First-principles data

## CuMnO2 (P-1), under uniaxial strain of +0.5% in the [100] direction
r²SCAN results
atomic volume: 11.5 Å³ per atom
experimental value: unstrained CuMnO2 (C2/m): volume = 11.38 Å³/atom (diffraction)

## C4H6O (C2/c)
LDA results
atomic volume: 7.3 Å³ per atom
experimental value: volume = 9.19 Å³/atom (200 K, diffraction)

## Mg2Zn2SSe3 (P-421m)
r²SCAN results
atomic volume: 23.5 Å³ per atom

## Au4In3Sn3Sb2 (R3m)
PBEsol results
atomic volume: 24.5 Å³ per atom

## RbKLiP (P63mc)
PET-OMat-S (machine-learned potential) results
remark: doubtful: it relaxed to a cell whose proportions differ from the given one's by over 8%
atomic volume: 33.4 Å³ per atom

## KSbI4 (C2/m)
HSE06+D3 results
atomic volume: 44.3 Å³ per atom

## Sn4Pb2STe5 (P3m1)
HSE06 results
atomic volume: 31.5 Å³ per atom

## Mn2Co3Au3 (Pmmm)
PBEsol results
atomic volume: 13.5 Å³ per atom

## calcium hexafluoroplumbate (CaPbF6) (R-3)
r2SCAN+D3(BJ) results
atomic volume: 12.3 Å³ per atom

## Pd5Sn2 (P4/mmm)
MACE-MPA-0 (machine-learned potential) results
atomic volume: 17.9 Å³ per atom

## YFeI (P-3m1)
rev-vdW-DF2 results
atomic volume: 25.8 Å³ per atom

## CaB2GeO6 (R-3)
HSE06 results
atomic volume: 10.1 Å³ per atom